PBEsol+D3(BJ) run on At in Cmce, sheet, 3-layer-thick film finished: ionization potential (IP) = 5.74 eV
DFT-PBEsol run on CdHg₂S₃(100) in I-4m2, 6.2 Å thick film finished: surface energy per unit area = 0.34 J m⁻²
rVV10 run on Sb2SeTe2 in P-1 finished: volume per atom = 32.2 Å³ per atom [experimental value: Sb2SeTe2 (R-3m): volume = 30.32 Å³/atom (302 K, diffraction)]
OFR2 run on Pd₂GeSi(110) in P4mm, 19.3 Å thick film finished: density of states within about 0.2 eV of the Fermi energy = 0.243 states/eV per atom
SevenNet-0 (machine-learned potential) run on IrPdZnSn in I-4m2 finished: Voigt–Reuss–Hill shear modulus = 13.39 GPa, modulus of elasticity (Hill average) = 39.07 GPa, single-crystal elastic constant C11 = 161.2 GPa, single-crystal elastic constant C12 = 150.3 GPa, single-crystal elastic constant C13 = 154.6 GPa, single-crystal elastic constant C33 = 171.0 GPa
DFT-r2SCAN run on LaScAl2O6 in P4/mmm finished: volume per atom = 10.1 Å³ per atom
DFT-PBEsol run on Ni₆In₂N in P4/mmm, Nᵢ⁰, calculated in a cell of 36 atoms finished: density of states within about 0.4 eV of the Fermi energy = 0.738 states/eV per atom
DFT-PBEsol run on ScTiO in P4/nmm finished: wavenumber of the lowest-lying optical phonon at the Brillouin zone centre (negative if imaginary) = 175.4 cm^-1